DFT results

Cu2 In1 Rh1 Sc4 (#166) by r2SCAN meta-GGA => volume per atom 18.3 Å^3/atom
Ca3 Si1 (#62) by r2SCAN meta-GGA => volume per atom 31.8 Å^3/atom
Co1 O6 Pd1 Te1 (#163) by r2SCAN+U => volume per atom 11.1 Å^3/atom
Ga1 Ge1 Zr4 (#97) by r2SCAN meta-GGA => volume per atom 20.2 Å^3/atom
Ba2 Cu2 Ga1 (#166) by r2SCAN+rVV10 => volume per atom 29.9 Å^3/atom
La1 O4 Sc2 (#227) by r2SCAN meta-GGA => volume per atom 14.3 Å^3/atom
O8 Pb2 U1 Y1 (#65) by r2SCAN meta-GGA => volume per atom 15.0 Å^3/atom
RbInPaCl6 (P-31c) by r2SCAN+rVV10 => volume per atom 34.1 Å^3/atom
Rh2 Ta1 (#12) by r2SCAN meta-GGA => volume per atom 15.0 Å^3/atom
Rb2Pu(BO3)2 (R-3m) by r2SCAN+U => volume per atom 15.0 Å^3/atom
Co1 Pt5 Sc6 (#65) by r2SCAN meta-GGA => volume per atom 17.4 Å^3/atom
Ca4 P2 Te1 (#227) by r2SCAN+rVV10 => volume per atom 33.1 Å^3/atom
C15 GdFe2 (Fd-3m) by r2SCAN meta-GGA => volume per atom 16.8 Å^3/atom
Ga1 Pt5 Ti1 (#123) by r2SCAN meta-GGA => volume per atom 15.7 Å^3/atom
Ba2 Se4 Zr1 (#139) by r2SCAN+rVV10 => volume per atom 31.2 Å^3/atom
C4H9Br2NO2 (#19) by r2SCAN+rVV10 => volume per atom 11.6 Å^3/atom; vs measured: volume = 11.99 Å³/atom (153 K, diffraction)
Ir1 Se2 Y4 (#63) by r2SCAN+rVV10 => volume per atom 25.2 Å^3/atom
La5 Pt2 Sb1 (#140) by r2SCAN meta-GGA => volume per atom 29.9 Å^3/atom
Ag1 Na1 Se3 U1 (#63) by r2SCAN+rVV10 => volume per atom 25.2 Å^3/atom
Ta4Mn5Al (P4/mmm) by r2SCAN meta-GGA => volume per atom 14.5 Å^3/atom
Pu2 Sc1 Se6 Tl3 (#12) by r2SCAN+rVV10 => volume per atom 28.4 Å^3/atom
Bi3 La1 Mg1 (#57) by r2SCAN+rVV10 => volume per atom 30.0 Å^3/atom
Bi2 Cl1 O4 Tb1 (#123) by r2SCAN meta-GGA => volume per atom 16.8 Å^3/atom; vs measured: volume = 16.63 Å³/atom (diffraction)
Al4 Fe1 Ge2 La2 (#139) by r2SCAN meta-GGA => volume per atom 20.5 Å^3/atom
Ba2 Nb1 O6 Ru1 (#225) by r2SCAN meta-GGA => volume per atom 13.3 Å^3/atom
C12H8F3N3O (P-1) by r2SCAN+rVV10 => volume per atom 9.7 Å^3/atom
C20H28CuN10O8 (#2) by r2SCAN+rVV10 => volume per atom 8.9 Å^3/atom
Co1 Yb3 (#62) by r2SCAN meta-GGA => volume per atom 25.9 Å^3/atom
Al1 N2 P1 Ti4 (#187) by r2SCAN meta-GGA => volume per atom 12.7 Å^3/atom
Au1 Sc1 Zr1 (#62) by r2SCAN meta-GGA => volume per atom 21.4 Å^3/atom
InAlTeO6 (P-31c) by r2SCAN meta-GGA => volume per atom 11.1 Å^3/atom
Fr1 Li1 Pb1 S2 (#12) by r2SCAN+rVV10 => volume per atom 31.2 Å^3/atom